Simulation summary

We ran DFT-LDA on Ag3NiCu2Sn2 (Amm2) and found that its atomic volume is 15.3 Å3/atom.

We ran DFT-LDA on Ti2B (R-3m) and found that its atomic volume is 13.4 Å3/atom.

When TaRu3Si2 (P4/mmm) is calculated with GGA-PBEsol, the atomic volume is 13.3 Å3/atom.

We ran PET-OMat-S (machine-learned potential) on Sn2Si3Ge3 (Cm) and found that its atomic volume is 25.1 Å3/atom.

We ran r²SCAN on RbNaPtC2 (P3m1) and found that its atomic volume is 23.3 Å3/atom.

When Ba2ScO3F (P4/nmm) (-1.6% uniaxial strain parallel to [001]) is calculated with PET-OMat-S (machine-learned potential), the atomic volume is 17.2 Å3/atom.

We ran r²SCAN on NaMgAgF6 (P312) and found that its atomic volume is 13.1 Å3/atom.

We ran HSE12s on GaIn3N3As (P3m1) and found that its atomic volume is 16.8 Å3/atom.

When geikielite (MgTiO3) (R-3) (-4.5% uniaxial strain parallel to [0001]) is calculated with r²SCAN, the atomic volume is 9.9 Å3/atom. In experiments on unstrained MgTiO3 (R-3), the volume is 10.26 Å³/atom (diffraction).

We ran r²SCAN on cristobalite-type BPO4 (I-4) (at 8 GPa) and found that its atomic volume is 9.4 Å3/atom. Experiment gives BPO4 (I-4) at ambient pressure a volume of 10.38 Å³/atom (diffraction).

When delafossite CuCoO2 is calculated with GGA-PBEsol, the atomic volume is 9.7 Å3/atom. As measured, CuCoO2 (R-3m) has a volume of 10.05 Å³/atom (diffraction).

When Ca2OS (R-3m) is calculated with GGA-PBEsol, the atomic volume is 17.6 Å3/atom.